Simulation summary

Compound & Space group & Case & experiment & Functional & Remark & V/N [Å3/atom] \\
\hline
Ni$_3$V & Pmmn & - & Ni3V (I4/mmm): volume = 11.14 Å³/atom (diffraction) & PBEsol & - & 11 \\
KRbTiCl5 & Pmm2 & 2 + 2 superlattice & - & r2SCAN & - & 30 \\
NiBaS$_3$ & P6$_3$/mmc & - & - & PBEsol & - & 20 \\
ordered InAs$_{0.5}$P$_{0.5}$ & Cm & - & - & PBEsol & - & 27 \\
NbAsP & P2/m & 1/1 SL & - & TM & - & 17 \\
Sr$_4$CaCdN$_2$Bi$_2$ & P4/mmm & 2/2 SL & - & PET-MAD-S 1.6 (machine-learned potential) & - & 26 \\
GaHf$_2$ & I4/mcm & - & volume = 19.74 Å³/atom (diffraction) & PET-MAD-S 1.6 (machine-learned potential) & - & 20 \\
YCu3P2 & P-3m1 & - & - & PET-MAD-S 1.6 (machine-learned potential) & - & 15 \\
RhTa & Pmma & - & - & PBEsol & - & 15 \\
B19′ TiNi & - & - & volume = 13.73 Å³/atom (diffraction) & EAM (force field) & doubtful: it relaxed to a cell whose proportions differ from the given one's by over 8% & 14 \\
W$_6$MoNb & Pmmm & 1/1 SL & - & HSE06 & - & 16 \\
AuTiGeSi & P4/nmm & - & - & r2SCAN & - & 16 \\